Formula; Space group; Case; Theory; Remark; Volume per atom [Å3/atom]; lab value
rutile MoO2; P42/mnm; +1.2% uniaxial strain along [001]; CHGNet 0.3.0 (machine-learned potential); -; 12; unstrained MoO2 (P42/mnm): volume = 11.02 Å³/atom (diffraction)
cubic ReO₃; Pm3̄m, #221; (110) in-plane biaxial strain of +1%; PET-OMat-S (machine-learned potential); -; 14; unstrained ReO3 (Pm-3m): volume = 13.02 Å³/atom (diffraction)
YRuBi; F4̄3m, #216; -; GGA-PBE; -; 25; -
GeSi₃O₈; C2, #5; -; GGA-PBEsol; -; 15; -
B₄N₃P; P6̄m2, #187; -; GFN1-xTB (tight binding); doubtful: it relaxed to a cell whose proportions differ from the given one's by over 8%; 10; -
InScAsCl; R3m; at 8 GPa; rev-vdW-DF2; -; 23; -
CuAu-ordered Ga2PAs; P-4m2; -; GGA-PBE; -; 22; -
Pb2SSe; P4/mmm; -; GGA-PBE; -; 29; -
YLuSi₂O₇; C2, #5; +2.25% strain applied along the [010] axis; MACE-MPA-0 (machine-learned potential); -; 13; -
Hf₃Zr₂C₅; C2/m, #12; -0.8% strain applied along the [001] axis; GGA-PBE; -; 13; -
HfTiO4; Pc; -1% biaxial strain in the (010) plane; GGA-PBEsol; -; 10; -
GeSi₄C; P3m1, #156; (0001) in-plane biaxial strain of +1%; GGA-PBEsol; -; 17; -
CaCu₂Ge₂; I4/mmm, #139; -; WC; -; 17; -
cubic BaTiO3; Pm-3m; +1.5% biaxial strain in the (001) plane; GGA-PBEsol; -; 13; unstrained BaTiO3 (Pm-3m): volume = 13.14 Å³/atom (298 K, diffraction)
PdPtPI; P3m1, #156; -; r²SCAN; -; 20; -
BaMgF₄; Pmn2₁, #31; -; GGA-PBE; -; 16; BaMgF4 (Cmc21): volume = 14.50 Å³/atom (200 K, diffraction)